With r²SCAN, we obtain for Cu₂CaF₁₁ (I4/mcm, no. 140) an average volume per atom of 13.5 Å³ per atom.
Calculations on C10H9BrClNO2 (P21) with r2SCAN+rVV10 yield an average volume per atom of 10.3 Å³ per atom. In experiments on C10H9BrClNO2 (P21), the volume is 10.69 Å³/atom (110 K, diffraction).
Calculations on CuY₃ (P4/mmm, no. 123) with r²SCAN yield an average volume per atom of 27.3 Å³ per atom.
With r²SCAN, we obtain for PtMo₃Ti₄ (Pmmm, no. 47) an average volume per atom of 15.6 Å³ per atom.
With r2SCAN+rVV10, we obtain for ScBaNaBr₆ (P3̄1c, no. 163) an average volume per atom of 33.7 Å³ per atom.
Calculations on GaCoPt₂ (P4/mmm, no. 123) with r²SCAN yield an average volume per atom of 14.0 Å³ per atom.
Calculations on Ga₂Rh₃Fe (P4/mmm, no. 123) with r²SCAN yield an average volume per atom of 13.4 Å³ per atom.
With r2SCAN+U, we obtain for Sr₂FeP₃O₁₂ (C2/c, no. 15) an average volume per atom of 12.8 Å³ per atom.